DFT results

[DFT-r2SCAN] PaUC2 (R-3m): shear elastic modulus = 67 GPa, Young's modulus E = 174 GPa
[DFT-HSE06] HgCd3Te4 (P-43m): calculated minimum direct band gap = 1.12 eV; vs measured: Cd0.75Hg0.25Te (alloy, F-43m): optical gap 1.15 eV (film, electrodeposited as x = 0.72, annealed at 300 C with Hg loss, optical absorption)
[DFT-r2SCAN] Fe₅Ga₂Si (C2/m): largest local moment = 2.77 Bohr magnetons, saturation magnetization = 1.50 T, magnitude of the spin polarisation of the Fermi-level density of states = 38 %
[DFT-r2SCAN] Al₈Cr₄Tb (I4/mmm): mass per unit volume = 4.59 g/cm^3, energy relative to the most stable decomposition products = -4 meV/atom, total DOS at the Fermi energy = 0.28 per eV per atom
[DFT-r2SCAN] Th3TlC2 (P63/mmc), (0001) surface: surface energy σ = 0.9 J/m²
[AFQMC on the volume (with the RPA's size correction)] delafossite AgInO₂: AFQMC bulk modulus = 121.4 GPa, volume from auxiliary-field quantum Monte Carlo = 14.73 Å3/atom, auxiliary-field quantum Monte Carlo correction to the volume = 1.1 %; vs measured: volume 14.63 Å³/atom (diffraction)
[RPBE] Cu₅Pd₃ (221) (Cmmm): adsorption energy of atomic hydrogen at the GGA-RPBE level = -0.28 eV, adsorption energy of atomic sulfur at the GGA-RPBE level = -1.04 eV, RPBE adsorption energy of H relative to that of S = 0.77 eV
[a photovoltaic cell's simulation (drift-diffusion, with HSE06's gap and AMSET on r2SCAN's bands)] Ba₃Bi₂O₆ (I4/mmm): photovoltaic efficiency η in sunlight = 6.33 %, fill factor under solar illumination = 61 %, Isc per watt of incident sunlight = 321 mA/W, Voc under sunlight = 0.32 V
[DD-RSH-CAM with spin-orbit coupling] CdP₂ (Pna2₁): calculated energy gap = 2.2 eV; vs measured: CdP2 (phase not stated): band gap 2.02 eV
[DFT-HSE06] Sb2(SeO3)2(SeO4) (C2/c): mean atomic volume = 17 Å3/atom
[DFT-r2SCAN] Ta6Mo5Mn (Immm), (001) surface: surface energy σ = 2.8 J/m²
[r2SCAN+rVV10] 1T''-Te₂V: mass per unit volume = 6.50 g/cm^3, energy relative to the most stable decomposition products = 95 meV/atom, cohesive energy (E_coh) = 3.74 eV per atom, total DOS at the Fermi energy = 0.52 per eV per atom